We ran PET-OMat-S (machine-learned potential) on K₂BeGeCl₆ [R3] and found that its formation energy is -1.65 eV/atom.
When Cu₂Te₂S [C2/m] is calculated with r2SCAN+SOC, the formation energy is -0.05 eV/atom.
We ran PET-OMAD-S (machine-learned potential) on BaCuZnIn [R3m] and found that its formation energy is -0.17 eV/atom.
When CsAuF₆ [R3̄] is calculated with r²SCAN, the formation energy is -1.72 eV/atom.
We ran MS2 on Ti2AlCu [P4/mmm] (remark: doubtful: it includes the strain energy of another functional's geometry) and found that its formation energy is -0.24 eV/atom.
We ran WC on In₂GaPAs₂ [P3m1] (remark: doubtful: it includes the strain energy of another functional's geometry) and found that its formation energy is -0.23 eV/atom.
When Sr4Li3AgAs4 [Imm2] is calculated with MS1 (remark: doubtful: it includes the strain energy of another functional's geometry), the formation energy is -1.03 eV/atom.
We ran r²SCAN on KBa₂AsO₅ [Immm] and found that its formation energy is -2.16 eV/atom.
We ran r²SCAN on Nb₂CoRh₅ [I4/mmm] and found that its formation energy is -0.46 eV/atom.
We ran rVV10 on GeSc₂Te₄ [R3m] and found that its formation energy is -0.84 eV/atom.
When GaAlAs₂ [Pmm2] is calculated with r2SCAN+D4, the formation energy is -0.53 eV/atom.
We ran PET-MAD-S 1.6 (machine-learned potential) on kesterite CuAgZnSnS₄ and found that its formation energy is -0.55 eV/atom.
We ran SevenNet-0 (machine-learned potential) on K₂BiOF₅ [I4mm] and found that its formation energy is -2.11 eV/atom.
When Zr₃Al [Pmmn] is calculated with r²SCAN, the formation energy is -0.28 eV/atom.
When CoCrN₂ [P6₃mc] is calculated with r²SCAN, the formation energy is -0.09 eV/atom.
When Zn₆S₅Se [P3m1] is calculated with r²SCAN, the formation energy is -0.96 eV/atom.
We ran MS2 on MgV₂O₆ [C2/m] (remark: doubtful: it includes the strain energy of another functional's geometry) and found that its formation energy is -2.55 eV/atom. In the lab, it shows a formation enthalpy of -2200 kJ/mol (298 K, Kubaschewski's thermochemical tables).
When La₂GaTe [P4/mmm] is calculated with HSE06, the formation energy is -1.17 eV/atom.
We ran HSE06 on Mg₃Hg₃Se₅Te [P3m1] and found that its formation energy is -0.84 eV/atom.
We ran SOGGA11 on Sr₂TlGa₃P₄ [Cm] and found that its formation energy is -0.61 eV/atom.
We ran SevenNet-0 (machine-learned potential) on Ca2BiTaO6 [R-3] and found that its formation energy is -2.59 eV/atom.
When LaRu₂GeP [I4mm] is calculated with SevenNet-0 (machine-learned potential), the formation energy is -0.92 eV/atom.
We ran r²SCAN on Hf2ZnGa [P4/mmm] and found that its formation energy is -0.31 eV/atom.
When NaScCu₂Cl₆ [R3̄] is calculated with HSE06, the formation energy is -1.58 eV/atom.
We ran PBEsol on MgIrAgAl [F4̄3m] and found that its formation energy is -0.39 eV/atom.
When HfW₄VN₆ [P3m1] is calculated with r²SCAN (remark: not the ground state; doubtful), the formation energy is -0.36 eV/atom.
When Au₃B₂ [R3̄c] is calculated with r²SCAN, the formation energy is 0.55 eV/atom.
We ran r²SCAN on GeTe₂ [Pbcn] and found that its formation energy is 0.10 eV/atom.
We ran LDA on BaMg₂S₃ [P3̄m1] and found that its formation energy is -1.68 eV/atom.
We ran HSE06 on Ga4AlP3Sb2 [R3m] and found that its formation energy is -0.37 eV/atom.
When PdAs₂ [C2/c] is calculated with LDA, the formation energy is -0.27 eV/atom.
When SrMg₃S₄ [P4/mmm] is calculated with PBEsol, the formation energy is -1.56 eV/atom.